* MgZnO2 (P3m1, No. 156), +1.5% uniaxial strain along [0001]: DFT (PBEsol) calculated direct band gap 1.466 eV [experimental value: MgZnO2 (alloy, P63mc): band gap 4.5 eV (film)]
* Mg2Cd2S3Se (Cmmm, No. 65), +2% biaxial strain in the (010) plane, other dimensions held: HSE03 calculated direct band gap 0.782 eV